Computed values

Formula	Space group	Functional	Result	lab value
Mg3ZnS4	P-43m	QSGW with the vertex	Eg (QSGW with vertex corrections) 5.06 eV; smallest direct gap in vertex-corrected quasiparticle self-consistent GW 5.06 eV	-
silicon monoselenide	Cmc2_1	QSGW with the vertex	Eg (QSGW with vertex corrections) 1.50 eV; smallest direct gap in vertex-corrected quasiparticle self-consistent GW 1.59 eV	-
spinel zinc indate	Fd-3m	QSGW with the vertex	Eg (QSGW with vertex corrections) 4.17 eV; smallest direct gap in vertex-corrected quasiparticle self-consistent GW 4.20 eV	-
Ge8Te7Se	R3m	QSGW with the vertex	Eg (QSGW with vertex corrections) 0.63 eV	-
SrBi2O6	P-31m	QSGW with the vertex	Eg (QSGW with vertex corrections) 3.89 eV; smallest direct gap in vertex-corrected quasiparticle self-consistent GW 4.06 eV	optical gap = 2.0 eV (diffuse reflectance)
KAg2AsSe4	I-42m	QSGW with the vertex	Eg (QSGW with vertex corrections) 1.13 eV; smallest direct gap in vertex-corrected quasiparticle self-consistent GW 1.48 eV	-
LiScO2	I41/amd	QSGW with the vertex	Eg (QSGW with vertex corrections) 7.45 eV; smallest direct gap in vertex-corrected quasiparticle self-consistent GW 7.49 eV	-
Mg4Te3S	Pmm2	QSGW with the vertex	Eg (QSGW with vertex corrections) 3.49 eV; smallest direct gap in vertex-corrected quasiparticle self-consistent GW 3.57 eV	-
Be2GeSiAs4	I-4	QSGW with the vertex	Eg (QSGW with vertex corrections) 1.62 eV; smallest direct gap in vertex-corrected quasiparticle self-consistent GW 2.04 eV	-
Ga3AlN4	Pm	QSGW with the vertex	Eg (QSGW with vertex corrections) 4.48 eV; smallest direct gap in vertex-corrected quasiparticle self-consistent GW 4.48 eV	Al0.25Ga0.75N (alloy): optical gap = 4.2 eV (film, nanostructure, 10 K, approximate absorption edge, waveguide layer in GaN quantum dot heterostructure, photoluminescence excitation); Ga3AlN4 (alloy, P63mc): band gap = 3.95 eV (film, 106 nm, 300 K, spectroscopic ellipsometry)
Rb2Sn2O3	R-3m	QSGW with the vertex	Eg (QSGW with vertex corrections) 3.00 eV; smallest direct gap in vertex-corrected quasiparticle self-consistent GW 3.00 eV	-
2H-molybdenum diselenide	P6_3/mmc	QSGW with the vertex	Eg (QSGW with vertex corrections) 1.33 eV; smallest direct gap in vertex-corrected quasiparticle self-consistent GW 1.71 eV	band gap = 1.1 eV (n-type), smallest direct gap = 1.55 eV (single crystal, 300 K, A exciton transition energy, exciton binding not added, piezoreflectance)
Cd3Te2S	Imm2	QSGW with the vertex	Eg (QSGW with vertex corrections) 1.78 eV; smallest direct gap in vertex-corrected quasiparticle self-consistent GW 1.78 eV	-
Bi3ScS6	R-3	QSGW with the vertex	Eg (QSGW with vertex corrections) 2.42 eV; smallest direct gap in vertex-corrected quasiparticle self-consistent GW 2.45 eV	-
Ga2GeSe	I-42d	QSGW with the vertex	Eg (QSGW with vertex corrections) 1.34 eV; smallest direct gap in vertex-corrected quasiparticle self-consistent GW 1.34 eV	-
AgCuInGaTe4	I-4	QSGW with the vertex	Eg (QSGW with vertex corrections) 1.25 eV; smallest direct gap in vertex-corrected quasiparticle self-consistent GW 1.25 eV	-